First-principles data

Crystal; Space group; Case; experiment; Theory; Result
SrReO₃; Pnma; -; -; a study of an altermagnet's splitting in HSE06 (with r2SCAN's k-mesh correction); HSE06-calculated average altermagnetic (AM) splitting of opposite-spin bands 0.009 eV
Ba₂GeTe₂Se₂; P2₁/m; -; volume 33.13 Å³/atom (diffraction); r2SCAN+rVV10; atomic volume 33.8 Å³/atom
CsFeGeO₄; I4̄; -; -; r²SCAN; atomic volume 19.6 Å³/atom
Li₅CuBi₂; I4̄2d; -; -; r2SCAN+rVV10; total magnetic moment per atom 0.00 μB/atom
KSrI₃; Cmcm; -; -; DD-RSH-CAM with spin-orbit coupling; calculated energy gap 5.80 eV
sinoite (Si₂ON₂); -; -; volume 11.76 Å³/atom (diffraction); PBE; atomic volume 12.2 Å³/atom
thortveitite-type Mn2P2O7; C2/m; -; -; r2SCAN+rVV10; E_f -2.38 eV atom⁻¹
Pd2CdTl; P4/mmm; -; -; r²SCAN; E_f -0.29 eV atom⁻¹
Li₂MgSi; P4̄3m; -; -; HSE06; total magnetic moment per atom 0.00 μB/atom
CuIn₂Br₃; Cmcm; -; -; HSE06; calculated energy gap 2.04 eV
Zn3Ta2O8; C2/c; -; -; r2SCANh; E_f -2.45 eV atom⁻¹
MnNbCl6; P2/m; -; -; r2SCAN+U+rVV10; total magnetic moment per atom 0.00 μB/atom
LiCuS; P4/nmm; -; -; HSE06; calculated direct band gap 2.56 eV
hexagonal MnInO₃; P6₃cm; -; -; a learned potential, quasi-harmonic to first order, on a structure that the potential relaxed and DFT didn't; axial thermal expansivity (1/c)(dc/dT) at 300 K from an ML potential 9.1 ×10⁻⁶ K⁻¹
BaNi3P3; Pm-3n; -; -; r²SCAN; total magnetic moment per atom 0.00 μB/atom
Mn₃Co₃B₂C; P6̄2m; -; -; r²SCAN; "highest magnetic moment on any atom 3.07 Bohr magnetons; J_s 1.79 T; absolute spin polarisation at the Fermi level 31 %; energy advantage of parallel spin alignment over the best alternative arrangement 147 meV per magnetic atom"
CrVO₃; R3̄; -; -; PBE; calculated energy gap 0.00 eV
Ca₂Hg₂FeO₅; R3̄m; -; -; PBEsol; E_f -1.69 eV atom⁻¹
NbNS4; P-1; -; -; vdW-DF-cx; E_f -0.57 eV atom⁻¹
KCN; Imm2; -; KCN (cubic, Fm-3m): density 1.56 g/cm³ (298 K); r²SCAN; "ρ_calc 1.59 g cm⁻³; energy relative to competing phases 123 meV per atom; cohesion energy 4.79 eV atom⁻¹"
Cs₃CuC₄; R3̄m; -; -; r²SCAN; total magnetic moment per atom 0.00 μB/atom
Ba₂CaPoO₆; P1; -; -; r2SCANh; atomic volume 15.9 Å³/atom
GdPtCu₂Zn₂; Amm2; -; -; r2SCAN+rVV10; "ρ_calc 10.57 g cm⁻³; energy relative to competing phases 34 meV per atom; cohesion energy 4.17 eV atom⁻¹; DOS(E_F) 0.52 per eV per atom"
LuSb3O8; C2; -; -; r2SCAN+rVV10; total magnetic moment per atom 0.00 μB/atom
α-FeSO4; Cmcm; element: Fe; -; PBEsol+U+V (U and V by linear response); maximum local magnetic moment (PBEsol+U+V) 3.44 Bohr magnetons
Sc₃Pt₂; P4/mbm; -; -; a learned potential, on a structure that the potential relaxed and DFT didn't; "volume after relaxation with a machine-learning interatomic potential instead of DFT 19.34 Å³/atom; energy of formation ΔE_f from a machine-learned interatomic potential at the geometry optimized with that potential rather than DFT -1.039 eV atom⁻¹; ΔE_MLIP vs. competing phases (MLIP-relaxed, not DFT-relaxed) 49 meV per atom"
Cs₃Bi₂Cl₉; R3̄m; -; Cs3Bi2Cl9 (Pnma): density 3.848 g/cm³ (298 K); r2SCAN+rVV10; "ρ_calc 4.18 g cm⁻³; energy relative to competing phases -15 meV per atom; cohesion energy 3.17 eV atom⁻¹"
Na₃Cu₂O₄; P2₁/c; -; -; r²SCAN; atomic volume 13.1 Å³/atom
GdNi₃B; Pm3̄m; -; -; r²SCAN; "ρ_calc 8.86 g cm⁻³; energy relative to competing phases 138 meV per atom; cohesion energy 5.15 eV atom⁻¹; DOS(E_F) 0.81 per eV per atom"
KAgMnCl6; I-4; -; -; r2SCAN+U; "ρ_calc 2.91 g cm⁻³; energy relative to competing phases 60 meV per atom; DOS(E_F) 0.18 per eV per atom"
K₂Ag₄Cr₃O₁₂; P1; -; -; r²SCAN; total magnetic moment per atom 0.00 μB/atom
CsTlTe₂; I4/mcm; -; -; HSE06; calculated energy gap 1.13 eV